[DFT-PBEsol] Hf3Zr3Ru4Ir2 (P4/mmm): volume = 16.9 Å³ per atom
[r2SCAN+D3(BJ)] C4N5Se3 (P-1): volume = 14.6 Å³ per atom
[DFT-r2SCAN] YLu2Ag3 (P4/mmm): volume = 22.7 Å³ per atom
[DFT-PBEsol] dolomite-type MgCdC2O6 (R-3): volume = 10.3 Å³ per atom; vs experiment: volume 10.30 Å³/atom (diffraction)
[CHGNet 0.3.0 (machine-learned potential)] WAs (Pnma), +2% biaxial strain parallel to (001): volume = 17.0 Å³ per atom
[DFT-PBEsol] CdZnTe2 (Pm): volume = 30.9 Å³ per atom
[DFT-PBEsol] MgLuCu2 (Amm2): volume = 17.9 Å³ per atom
[DFT-HSE06] PdZn4 (Immm) (remark: doubtful: it relaxed to a cell whose proportions differ from the given one's by over 8%): volume = 14.7 Å³ per atom
[DFT-r2SCAN] RbCuMnTe2 (I-4m2): volume = 29.3 Å³ per atom
[DFT-PBEsol] FePt6Ni (P4/mmm): volume = 14.1 Å³ per atom
[WC] SrZn2PbTe4 (P2/m): volume = 28.3 Å³ per atom
[DFT-PBEsol] Ga2Al4AsBi5 (P3m1), -2% biaxial strain parallel to (11-20): volume = 29.5 Å³ per atom
[DFT-r2SCAN] SrPdGe3 (I4mm): volume = 20.7 Å³ per atom
[DFT-PBEsol] monoclinic AlNbO4, +0.75% axial strain in the [010] direction: volume = 11.8 Å³ per atom
[DFT-PBEsol] Sn7S6Se (R-3), +0.75% biaxial strain parallel to (11-20): volume = 24.2 Å³ per atom
[revTPSS] Ta2CrAg (P4/mmm): volume = 16.0 Å³ per atom